We ran DFT (PBEsol) on TiWO5 (I4mm, no. 107) (at 8 GPa) and found that its volume per atom is 16 Å3/atom. When Ga4TeSe2S (R3m, no. 160) (+4.5% biaxial strain in the (0001) plane) is calculated with PET-OMAD-S+D3(BJ) (machine-learned potential), the volume per atom is 25 Å3/atom. When NbNiAl2 (I-4m2, no. 119) (-1.5% biaxial strain in the (001) plane) is calculated with DFT (PBE), the volume per atom is 15 Å3/atom. When HfNiGe2Si2 (C2, no. 5) (at 5 GPa) is calculated with DFT (PBEsol), the volume per atom is 15 Å3/atom. We ran DFT (PBEsol) on TiFe (Pm-3m) and found that its volume per atom is 12 Å3/atom. In the lab, it shows a volume of 13.18 Å³/atom (diffraction). When InSn3 (Fm-3m, no. 225) (+0.8% uniaxial strain along [111]) is calculated with MACE-MPA-0 (machine-learned potential), the volume per atom is 28 Å3/atom. When 4H-Au (P63/mmc) (started as P63/mmc) is calculated with DFT (PBEsol), the volume per atom is 17 Å3/atom. When Au (Fm-3m) is measured, the volume is 16.96 Å³/atom (diffraction). When 2H-WSe2 (-2.4% biaxial strain in the (0001) plane) is calculated with optB88-vdW, the volume per atom is 21 Å3/atom. As measured, unstrained WSe2 (P63/mmc) has a volume of 20.15 Å³/atom (diffraction). We ran DFT (PBEsol) on MgZn3Se2Te2 (P3m1, no. 156) (+2.4% biaxial strain in the (0001) plane) and found that its volume per atom is 27 Å3/atom. We ran DFT (PBE) on HgTe (F-43m, no. 216) and found that its volume per atom is 37 Å3/atom. Measurements on it find a volume of 33.85 Å³/atom (diffraction). We ran r2SCAN meta-GGA on MoN (P63/mmc) (+1.6% biaxial strain in the (0001) plane) and found that its volume per atom is 10 Å3/atom. When unstrained MoN (P63mc) is measured, the volume is 10.01 Å³/atom (diffraction). We ran PET-MAD-S 1.6 (machine-learned potential) on Zn5Sn (R32, no. 155) and found that its volume per atom is 18 Å3/atom. We ran DFT (PBEsol) on LaAlO3 (I4/mcm, no. 140) (at 16 GPa) and found that its volume per atom is 10 Å3/atom. When LaAlO3 (Pm-3m) at ambient pressure is measured, the volume is 11.08 Å³/atom (diffraction). We ran DFT (PBEsol) on PbOsAs2 (R3m, no. 160) (at 4 GPa) and found that its volume per atom is 24 Å3/atom. When Co4NiGe (P-6m2, no. 187) is calculated with PET-OMat-S (machine-learned potential), the volume per atom is 11 Å3/atom. When AuScF4 (Cmmm, no. 65) is calculated with MACE-MPA-0+D3(BJ) (machine-learned potential), the volume per atom is 17 Å3/atom.